{"compound": "OsGa3", "space_group": "P4_2/mnm", "method": "DFT (PBE)", "volume [Å³/atom]": 18.4}
{"compound": "LaIn2", "space_group": "Imma", "system": "no spin", "method": "r2SCAN meta-GGA", "volume [Å³/atom]": 28.5}
{"compound": "BiAlPoTe4", "space_group": "I-4", "method": "r²SCAN+rVV10", "volume [Å³/atom]": 35.1}
{"compound": "cristobalite-type PON", "space_group": "I2_12_12_1", "system": "no spin", "method": "r2SCAN meta-GGA", "volume [Å³/atom]": 12.4}
{"compound": "NaHSO4", "space_group": "Cc", "method": "r²SCAN+rVV10", "volume [Å³/atom]": 11.8}
{"compound": "antiperovskite Co3PdN", "method": "DFT (PBE)", "volume [Å³/atom]": 11.0}
{"compound": "CsAuF4", "space_group": "I4/mcm", "method": "r2SCAN meta-GGA", "volume [Å³/atom]": 21.6}
{"compound": "Cs2AgNbSe4", "space_group": "Fddd", "experimental value": "volume 34.89 Å³/atom (diffraction)", "method": "r²SCAN+rVV10", "volume [Å³/atom]": 34.2}
{"compound": "Li2EuO2", "space_group": "P-3m1", "method": "DFT (PBE)", "volume [Å³/atom]": 11.8}
{"compound": "LiNi2MnO4", "space_group": "P1", "method": "r²SCAN+U", "volume [Å³/atom]": 9.1}
{"compound": "AlB2", "space_group": "R3m", "method": "DFT (PBE)", "volume [Å³/atom]": 9.4}
{"compound": "NaIrGe3", "space_group": "I4mm", "method": "r2SCAN meta-GGA", "volume [Å³/atom]": 19.5}